Calculated properties

Sr2OI2 [Ibam], +1% biaxial strain in the (100) plane | r2SCAN | cell length a: 7.429 Å | unit cell dimension b: 13.22 Å | unit-cell edge length c: 6.575 Å | crystal density: 4.578 g cm⁻³ | mean nearest-neighbor separation: 2.806 Å | shortest O–neighbor distance in the first coordination shell: 2.385 Å [measured: Sr2OI2 (Ibam): a = 7.452, b = 12.983, c = 6.492 Å (re-indexing of a published X-ray powder pattern, on the paper's own axes)]
K₂SrMgP₂ [P4̄m2, tetragonal] | PBEsol | G_Hill: 13.28 GPa | polycrystalline Young's modulus (Hill): 34.21 GPa | C11: 48.97 GPa | C12: 15.13 GPa | C13: 16.99 GPa
TiAgZnAl [F4̄3m, cubic] | HSE06 | mean density of states in a window of roughly ±0.2 eV centred on EF: 0.418 states/eV per atom | Fermi-surface average of vF: 4.262 10⁵ m/s | G_Hill: 28.26 GPa | polycrystalline Young's modulus (Hill): 78.36 GPa | C11: 128.4 GPa | C12: 108.0 GPa
WRu₃Al₂ [P4/mmm, tetragonal], -1% biaxial strain in the (100) plane | HISS | wavenumber of the lowest-lying optical phonon at the Brillouin zone centre (negative if imaginary): 116.9 cm⁻¹
ZrPtRuZn [F4̄3m, cubic] | optB88-vdW | calculated energy band gap: 0.00 eV
Y₂VPO₈ [I4̄m2, tetragonal] | r2SCAN | directionally averaged hole effective mass (harmonic mean): 4.461 m_e
Zn2Sn2As3Sb [C2], -1.6% biaxial strain in the (001) plane | PBEsol | wavenumber of the lowest-lying optical phonon at the Brillouin zone centre (negative if imaginary): 50.57 cm⁻¹
Hf₂Pt₂TlSb [I4̄2d, tetragonal] | PBEsol (remark: doubtful) | low-frequency dielectric constant: 22.1
ordered Al₀.₅Ga₀.₅SbO₄ [P2, monoclinic], -0.5% biaxial strain in the (001) plane | PBEsol | low-frequency dielectric constant: 12.5
Ag₂InSnSb₂ [R3m, rhombohedral], -2.25% uniaxial strain along [0001], other dimensions held | PET-OMat-S (machine-learned potential) | energy difference ΔE with respect to the unstrained lattice: 2.478 meV atom⁻¹ | σ (uniaxial, tension positive): -1.342 GPa
BeCdZn2Se4 [R3m] | PBEsol (remark: doubtful) | average high-frequency dielectric constant: 7.235 | long-wavelength index of refraction (isotropic average): 2.690
Zr₆AlGa₂C₃ [C2/m, monoclinic] | HSE03 | calculated energy band gap: 0.00 eV
Ir3Rh [Pm-3m] | PBEsol+DMFT | largest paramagnetic-state d-shell local moment at long times: 0.064 Bohr magnetons | largest instantaneous d-shell moment m_inst: 1.285 Bohr magnetons | quasi-particle mass in units of the bare band mass: 1.035
AgAuSn₈ [C222, orthorhombic] | HSE12s | mean atomic volume: 25.5 Å³/atom
MnWV₄ [F4̄3m, cubic] | OFR2 | mean density of states in a window of roughly ±0.2 eV centred on EF: 0.813 states/eV per atom | spin polarisation in the vicinity of the Fermi level: 66.67 % | maximum site-projected spin moment: 2.927 Bohr magnetons
MgRhCuSn [F4̄3m, cubic] | rev-vdW-DF2 | calculated energy band gap: 0.00 eV
PtVTe₃S [P3m1, trigonal] | v2-sregTM | calculated energy band gap: 0.00 eV
ordered Mg₀.₂₅Zn₀.₇₅Se₀.₅Te₀.₅ [P3m1, trigonal], -1.2% biaxial strain in the (0001) plane | HSE06 | wavenumber of the lowest-lying optical phonon at the Brillouin zone centre (negative if imaginary): 31.31 cm⁻¹
ordered Ga₀.₆Al₀.₄Bi [C2, monoclinic] | r2SCAN+D4 | formation energy from the elements: 0.01 eV atom⁻¹
PdCd [Pm3̄m, cubic] | PET-MAD-S 1.6 (machine-learned potential) (remark: without LO-TO splitting) | top zone-centre optical mode: 168 cm⁻¹
SrClI [P4/nmm, tetragonal] | GW (G₀W₀@HSE06) | calculated minimum direct band gap: 6.323 eV
Zr₂Ru₃Si [R3̄m, rhombohedral] | PBEsol | mean atomic volume: 15.7 Å³/atom
ordered Cs₀.₅Rb₀.₅CdP [P3̄m1, trigonal], on the lattice of CsKCd2P2 | r2SCAN | mean nearest-neighbor separation: 2.933 Å | average of the 12 shortest interatomic distances from the Rb site: 3.618 Å
Cd₄Hg₃S₆Se [R3m, rhombohedral], at 1 GPa | B3PW91 | calculated minimum direct band gap: 1.028 eV
ordered Sc₀.₄In₀.₂Ga₀.₄N [C2/m, monoclinic] | optB88-vdW (remark: doubtful) | directionally averaged hole effective mass (harmonic mean): 0.523 m_e
Ti₂WAl₃ [R3̄m, rhombohedral] | HSE06 (remark: without LO-TO splitting) | top zone-centre optical mode: 559 cm⁻¹
ordered Sn₀.₆₂₅Si₀.₃₇₅ [P4̄3m, cubic] | HSE06 | calculated energy band gap: 0.41 eV
GeO₂ [Pna2₁, orthorhombic] | PBEsol+D3 | formation energy from the elements: -1.62 eV atom⁻¹ [measured: GeO2 (quartz form, P3121): formation enthalpy -540.1 kJ/mol (298 K)]
TlPbTeBr [R3m, rhombohedral] | PET-OMAD-S (machine-learned potential) (remark: without LO-TO splitting) | top zone-centre optical mode: 117 cm⁻¹
CuGa₃P₂Te₂ [P4̄m2, tetragonal] | PET-MAD-S 1.6 (machine-learned potential) | G_Hill: 36.50 GPa | polycrystalline Young's modulus (Hill): 91.83 GPa | C11: 116.8 GPa | C12: 25.00 GPa | C13: 46.45 GPa | C33: 99.90 GPa
GeSb₂Te₄ [R3m, rhombohedral], +2% biaxial strain in the (0001) plane | LDA | wavenumber of the lowest-lying optical phonon at the Brillouin zone centre (negative if imaginary): 38.32 cm⁻¹
Rb₂ThBr₂I₄ [C2/m, monoclinic], on the lattice of Cs2ThBr2I4 | DD-r2SCANH+SOC | calculated energy band gap: 5.42 eV